Simulation summary

1. Rb2K2ZnP2 [R-3m]: HSE06 hybrid DFT lattice parameter a 5.846 Å, unit-cell parameter c 26.08 Å, mass per unit volume 2.430 g/cm^3, average nearest-neighbor distance ⟨d$_{NN}$⟩ 2.862 Å, smallest first-neighbour distance of zinc 2.216 Å, longest Zn bond length in the first coordination shell 2.216 Å
2. Ge$_3$SeTe$_2$ [Pmmn]: DFT (PBEsol) lattice parameter a 4.103 Å, lattice parameter b 12.28 Å, unit-cell parameter c 5.854 Å, mass per unit volume 6.213 g/cm^3, average nearest-neighbor distance ⟨d$_{NN}$⟩ 2.779 Å
3. NiZn$_2$Cu$_4$ [R3m]: r2SCAN meta-GGA lattice parameter a 2.565 Å, unit-cell parameter c 43.88 Å, mass per unit volume 8.840 g/cm^3, average nearest-neighbor distance ⟨d$_{NN}$⟩ 2.514 Å
4. Zr$_2$CoGe [P2$_1$/m], +0.5% (010) biaxial strain: r2SCAN meta-GGA lattice parameter a 5.450 Å, lattice parameter b 3.730 Å, unit-cell parameter c 7.523 Å, mass per unit volume 7.308 g/cm^3, average nearest-neighbor distance ⟨d$_{NN}$⟩ 2.548 Å, smallest first-neighbour distance of zirconium 2.616 Å
5. NbW$_3$Se$_7$Te [P3m1]: r2SCAN+D3(BJ) lattice parameter a 3.367 Å, unit-cell parameter c 26.17 Å, mass per unit volume 8.565 g/cm^3, average nearest-neighbor distance ⟨d$_{NN}$⟩ 2.563 Å
6. K2MnS2 [Ibam], -1.5% uniaxial strain along [100]: r2SCAN meta-GGA lattice parameter a 6.761 Å, lattice parameter b 12.75 Å, unit-cell parameter c 6.296 Å, mass per unit volume 2.413 g/cm^3, average nearest-neighbor distance ⟨d$_{NN}$⟩ 2.734 Å, smallest first-neighbour distance of sulfur 2.438 Å; vs expt.: K2MnS2 (Ibam): a = 6.932, b = 12.636, c = 6.179 Å (diffraction, on the paper's own axes)
7. rock salt GaTe: r2SCAN meta-GGA lattice parameter a 5.860 Å, mass per unit volume 6.512 g/cm^3, average nearest-neighbor distance ⟨d$_{NN}$⟩ 2.930 Å, smallest first-neighbour distance of tellurium 2.930 Å, longest Te bond length in the first coordination shell 2.930 Å; vs expt.: GaTe (monoclinic, C2/m): density 5.44 g/cm³
8. VGa$_2$O$_4$ [Imma]: r2SCAN meta-GGA lattice parameter a 5.862 Å, lattice parameter b 6.001 Å, unit-cell parameter c 8.441 Å, mass per unit volume 5.691 g/cm^3, average nearest-neighbor distance ⟨d$_{NN}$⟩ 1.939 Å
9. Tl$_2$PdHg$_2$Cl$_8$ [C2/m]: r2SCAN+rVV10 lattice parameter a 11.29 Å, lattice parameter b 6.632 Å, unit-cell parameter c 9.571 Å, mass per unit volume 5.874 g/cm^3, average nearest-neighbor distance ⟨d$_{NN}$⟩ 2.464 Å, β (conventional cell) 108.7 deg; vs expt.: a = 11.358 Å (on the paper's own axes)
10. V2PdAuS4 [P-3m1]: r2SCAN meta-GGA lattice parameter a 3.176 Å, unit-cell parameter c 15.01 Å, mass per unit volume 6.756 g/cm^3, average nearest-neighbor distance ⟨d$_{NN}$⟩ 2.314 Å
11. C$_{14}$H$_{14}$Cl$_2$N$_2$OZn [P$\bar{1}$], under an applied pressure of 3 GPa: r2SCAN+D3(BJ) lattice parameter a 6.901 Å, lattice parameter b 8.720 Å, unit-cell parameter c 10.37 Å, mass per unit volume 1.965 g/cm^3, average nearest-neighbor distance ⟨d$_{NN}$⟩ 1.229 Å, smallest first-neighbour distance of oxygen 1.324 Å; vs expt.: C14H14Cl2N2OZn (P-1): a = 7.981, b = 16.462, c = 19.508 Å (single crystal, 293 K, single-crystal X-ray diffraction, on the paper's own axes)
12. CdZrN$_2$ [I4$_1$/amd], +1.5% uniaxial deformation along [001]: HSE06 hybrid DFT lattice parameter a 4.525 Å, unit-cell parameter c 10.14 Å, mass per unit volume 7.412 g/cm^3, average nearest-neighbor distance ⟨d$_{NN}$⟩ 2.233 Å, smallest first-neighbour distance of nitrogen 2.216 Å, longest N bond length in the first coordination shell 2.285 Å
13. LaYO$_3$ [R$\bar{3}$], 61% unlike-species pairs, R$\bar{3}$ ordering: HSE06 hybrid DFT lattice parameter a 5.961 Å, unit-cell parameter c 15.53 Å, mass per unit volume 5.749 g/cm^3, average nearest-neighbor distance ⟨d$_{NN}$⟩ 2.274 Å
14. CdI2-type MgI$_2$ [P$\bar{3}$m1]: r2SCAN+rVV10 lattice parameter a 4.155 Å, unit-cell parameter c 6.896 Å, mass per unit volume 4.480 g/cm^3, average nearest-neighbor distance ⟨d$_{NN}$⟩ 2.922 Å; vs expt.: a = 4.14 Å (CdI2 type), density 4.43 g/cm³ (hexagonal)
15. Fe$_{10}$CoPd [C2/m], -1% uniaxial deformation along [010]: r2SCAN meta-GGA lattice parameter a 8.277 Å, lattice parameter b 5.692 Å, unit-cell parameter c 6.473 Å, mass per unit volume 8.322 g/cm^3, average nearest-neighbor distance ⟨d$_{NN}$⟩ 2.464 Å, smallest first-neighbour distance of iron 2.439 Å
16. CuCrO$_4$ [Cmcm]: r2SCAN meta-GGA (remark: doubtful: this method may have relaxed the cell to another structure than the given one) lattice parameter a 5.510 Å, lattice parameter b 8.069 Å, unit-cell parameter c 6.270 Å, mass per unit volume 4.278 g/cm^3; vs expt.: a = 5.439, b = 8.972, c = 5.89 Å (CrVO4 structure type, orthorhombic, 300 K, Cmcm setting, x-ray powder diffraction, on the paper's own axes)
17. C26H12Br4GaS14 [P21/m], +1.6% biaxial strain in the (001) plane: r2SCAN+D3(BJ) lattice parameter a 7.112 Å, lattice parameter b 35.91 Å, unit-cell parameter c 7.596 Å, mass per unit volume 2.093 g/cm^3, average nearest-neighbor distance ⟨d$_{NN}$⟩ 1.425 Å, smallest first-neighbour distance of bromine 2.333 Å; vs expt.: C26H12Br4GaS14 (P21/m): a = 7.073, b = 35.602, c = 7.661 Å (single crystal, 298.1 K, single-crystal X-ray diffraction, on the paper's own axes)
18. FeZn2Al6 [P-62m]: r2SCAN meta-GGA lattice parameter a 7.090 Å, unit-cell parameter c 3.007 Å, mass per unit volume 4.421 g/cm^3, average nearest-neighbor distance ⟨d$_{NN}$⟩ 2.520 Å, smallest first-neighbour distance of iron 2.424 Å, longest Fe bond length in the first coordination shell 2.577 Å
19. Ce2O2S [P-3m1], +3% biaxial strain in the (0001) plane: DFT (PBEsol) lattice parameter a 4.024 Å, unit-cell parameter c 6.530 Å, mass per unit volume 6.242 g/cm^3, average nearest-neighbor distance ⟨d$_{NN}$⟩ 2.417 Å, smallest first-neighbour distance of sulfur 2.955 Å, longest S bond length in the first coordination shell 2.955 Å; vs expt.: unstrained Ce2O2S (Ce2O2S type, P-3m1): a = 4.01, c = 6.83 Å; unstrained Ce2O2S (P-3m1): density 5990 kg/m³
20. Hf2TiPd2Ni2Sb4 [Pm], at 16 GPa: r2SCAN meta-GGA lattice parameter a 6.464 Å, lattice parameter b 3.940 Å, unit-cell parameter c 7.425 Å, mass per unit volume 10.73 g/cm^3, average nearest-neighbor distance ⟨d$_{NN}$⟩ 2.521 Å, smallest first-neighbour distance of antimony 2.433 Å
21. Sn$_2$Te$_3$ [P1], +0.5% (001) biaxial strain: HSE06 hybrid DFT lattice parameter a 6.538 Å, lattice parameter b 6.627 Å, unit-cell parameter c 9.426 Å, mass per unit volume 6.076 g/cm^3, average nearest-neighbor distance ⟨d$_{NN}$⟩ 2.875 Å, smallest first-neighbour distance of tin 2.921 Å
22. Ru$_2$Co$_3$Ni [Pm]: r2SCAN meta-GGA lattice parameter a 6.056 Å, lattice parameter b 2.598 Å, unit-cell parameter c 9.315 Å, mass per unit volume 10.26 g/cm^3, average nearest-neighbor distance ⟨d$_{NN}$⟩ 2.481 Å, β (conventional cell) 104.8 deg
23. Sr$_2$CuGaO$_3$S [P4/nmm]: HSE06 hybrid DFT lattice parameter a 3.867 Å, unit-cell parameter c 15.79 Å, mass per unit volume 5.466 g/cm^3, average nearest-neighbor distance ⟨d$_{NN}$⟩ 2.187 Å, smallest first-neighbour distance of oxygen 1.874 Å, longest O bond length in the first coordination shell 1.969 Å; vs expt.: a = 3.864 Å (powder XRD)
24. FeCo$_2$Se$_4$ [C2/m]: r2SCAN meta-GGA lattice parameter a 12.51 Å, lattice parameter b 3.553 Å, unit-cell parameter c 6.173 Å, mass per unit volume 6.743 g/cm^3, average nearest-neighbor distance ⟨d$_{NN}$⟩ 2.392 Å, β (conventional cell) 118.5 deg
25. Nb5Te4 [I4/m], +1% biaxial strain in the (001) plane: r2SCAN meta-GGA lattice parameter a 10.48 Å, unit-cell parameter c 3.670 Å, mass per unit volume 8.040 g/cm^3, average nearest-neighbor distance ⟨d$_{NN}$⟩ 2.818 Å, smallest first-neighbour distance of niobium 2.800 Å, longest Nb bond length in the first coordination shell 3.041 Å; vs expt.: unstrained Nb5Te4 (Ti5Te4 type, I4/m): a = 10.231, c = 3.719 Å
26. NaBrF$_6$ [R$\bar{3}$m]: DFT (PBEsol) (remark: doubtful) lattice parameter a 5.360 Å, unit-cell parameter c 14.97 Å, ⟨d⟩ from the Na site to its 12 NNs 3.016 Å
27. Y$_6$As$_5$S [C2/m], +1% (001) biaxial strain: r2SCAN meta-GGA lattice parameter a 7.147 Å, lattice parameter b 12.38 Å, unit-cell parameter c 7.039 Å, mass per unit volume 5.328 g/cm^3, average nearest-neighbor distance ⟨d$_{NN}$⟩ 2.897 Å, smallest first-neighbour distance of yttrium 2.890 Å
28. RuCo3Ag [R3m], at 4 GPa: r2SCAN meta-GGA lattice parameter a 2.617 Å, unit-cell parameter c 32.03 Å, mass per unit volume 10.12 g/cm^3, average nearest-neighbor distance ⟨d$_{NN}$⟩ 2.501 Å, smallest first-neighbour distance of cobalt 2.425 Å, longest Co bond length in the first coordination shell 2.740 Å
29. PbCdSeTe [P2/m]: r2SCAN meta-GGA lattice parameter a 7.494 Å, lattice parameter b 4.348 Å, unit-cell parameter c 7.505 Å, mass per unit volume 7.568 g/cm^3, average nearest-neighbor distance ⟨d$_{NN}$⟩ 2.998 Å, β (conventional cell) 109.2 deg
30. Ta3Si5C8 [P3m1]: DFT (PBEsol) lattice parameter a 3.167 Å, unit-cell parameter c 21.61 Å, mass per unit volume 6.896 g/cm^3, average nearest-neighbor distance ⟨d$_{NN}$⟩ 1.935 Å
31. Rb$_2$K$_2$Cd$_2$SnSi [Amm2]: r2SCAN meta-GGA lattice parameter a 6.530 Å, lattice parameter b 10.97 Å, unit-cell parameter c 8.385 Å, mass per unit volume 3.433 g/cm^3, average nearest-neighbor distance ⟨d$_{NN}$⟩ 3.151 Å
32. Pt$_8$Al [I4/mmm]: r2SCAN meta-GGA lattice parameter a 8.323 Å, unit-cell parameter c 3.914 Å, mass per unit volume 19.45 g/cm^3, average nearest-neighbor distance ⟨d$_{NN}$⟩ 2.721 Å, smallest first-neighbour distance of platinum 2.703 Å, longest Pt bond length in the first coordination shell 2.851 Å